First-principles data

Pd2Ag (I4/mmm, No. 139), (103) slab by the study of adsorption in the RPA (on RPBE's orbitals and structures) → E_top − E_other for CO (RPA, most favorable other site) 0.36 eV
Sc2Ni6Ge (C2/m, No. 12), (201) slab, no spin by DFT (r2SCAN) → work function φ 4.2 eV
hafnium(IV) selenide (P-3m1, No. 164) by HSE06+D3 → theoretical energy band gap 0.8 eV; vs observed: band gap 1.13 eV (CdI2 type, indirect, optical absorption)
Zr2N (P42/mnm) by DFT (r2SCAN) → theoretical density 6.74 g/cm³, cohesion energy 6.77 eV/atom, N(EF) 0.435 per eV per atom
Pb2Ti3O8 (C2/m, No. 12), substitutional Sc impurity at the Ti site (ScTi) by the study of a defect (r²SCAN+rVV10, against HSE06's band edges) → defect formation energy E_f (EF at midgap, most favorable chemical potentials) -0.23 eV, E_form (lowest-energy defect site, midgap EF, growth conditions favouring the defect) -0.23 eV
Na3SbTe3 (P2_13, No. 198), (210) slab by r²SCAN+rVV10 → surface energy γ 0.4 J/m2
ScTaB3 (Cmcm, No. 63) by DFT (r2SCAN) → volume per atom 10 Å3/atom
NaMg30AlO32 (P4/mmm) by DFT (r2SCAN) → ion-clamped dielectric constant (r²SCAN) 2.99
tetragonal strontium molybdate(VI), ion: Cu, by: interstitial, directions: 1 by HSE06 (on a learned potential's structures, which DFT didn't relax again where its forces were small, with any size correction from that potential's own relaxations, and in HSE06's lattice) → copper interstitial migration energy along the most favorable pathway (HSE06) 0.905 eV
PrCo4B (P6/mmm, No. 191), (11-22) slab by RPBE → O adsorption energy (RPBE) -1.36 eV
Cd2SiTe4 (I-42m), (101) surface by DFT (r2SCAN) → surface energy γ 0.2 J/m2
TiMo (Pm-3m, No. 221) by DFT (r2SCAN) → volume per atom 16 Å3/atom
Ba2GaTe4 (P2_1/c, No. 14) by r²SCAN+rVV10 → total magnetic moment per atom 0.0 μB per atom
Li2MgSi (P-43m, No. 215) by r²SCAN+rVV10 → formation energy -0.3 eV/atom
SrMg2O3 (Immm, No. 71) by DFT (r2SCAN) → formation energy -2.9 eV/atom
Y3Fe4GaO12 (I-42d) by r²SCAN+U → theoretical density 5.27 g/cm³, decomposition energy ΔEd (compound minus competing phases) 0 meV per atom
ErTa3O9 (P21/m) by DFT (r2SCAN) → rigidity modulus 115 GPa, modulus of elasticity in tension 294 GPa
Co2NbGa (P4/mmm, No. 123) by r²SCAN+rVV10 → volume per atom 13 Å3/atom; vs observed: Co2NbGa (Fm-3m): volume 13.17 Å³/atom (diffraction)
silver indium disulfide (P3m1, No. 156) by HSE06 with spin-orbit coupling → difference between the direct and fundamental band gaps (HSE06+SOC) 0.27 eV, Eg(HSE06) − Eg(HSE06+SOC) 0.02 eV
wurtzite-derived Zn3MoN4 by G0W0 with the Bethe-Salpeter equation (from r²SCAN) → G0W0-BSE energy of the first direct exciton 3.28 eV, theoretical binding energy of the exciton associated with the optical gap 0.29 eV
Ba3Ti3O8 (Cmmm, No. 65) by DFT (r2SCAN) → rigidity modulus 97 GPa, modulus of elasticity in tension 241 GPa
ordered Sr0.75Ca0.25HfO3 (Pm, No. 6) by hybrid DFT (HSE06) → theoretical minimum direct band gap 5.91 eV, theoretical density 7.47 g/cm³, decomposition energy ΔEd (compound minus competing phases) 7 meV per atom
ErNiGeSi2 (Cmmm, No. 65), (111) slab, no spin by DFT (r2SCAN) → work function φ 4.0 eV
CaHgCd2 (Cmcm, No. 63), (041) slab by DFT (r2SCAN) → r2SCAN energy change on adsorption of H2 without dissociation -0.09 eV
Magnéli phase V5O9, (10-2) slab by r²SCAN+U → ionisation energy 5.3 eV
SrPd2Tl2 (Pnma, No. 62) by DFT (r2SCAN) → total magnetic moment per atom 0.0 μB per atom
ordered InAs0.75P0.25 (Pmm2, No. 25) by r²SCAN+rVV10 → volume per atom 27 Å3/atom
Y7Bi4 (C2/m) by r²SCAN+rVV10 (remark: the magnetic order is undecided) → largest local moment 0.34 μ_B, μ0M 0.15 T, absolute DOS spin polarization at EF 23 %, ferromagnetic stabilization energy relative to the lowest competing magnetic order 4 meV per magnetic atom
ordered Sn0.5Ge0.5O2 (Cmmm, No. 65), start: r²SCAN by GW (G0W0 from r²SCAN) → theoretical energy band gap 3.6 eV
ErCoGe (Pnma, No. 62) by DFT (r2SCAN) → bulk modulus K 101 GPa
Ga16Al15BAs32 (I-42m, No. 121) by r²SCANh → formation energy -0.5 eV/atom
Ba2W2N5 (P2_1/c, No. 14) by DFT (r2SCAN) → formation energy -0.9 eV/atom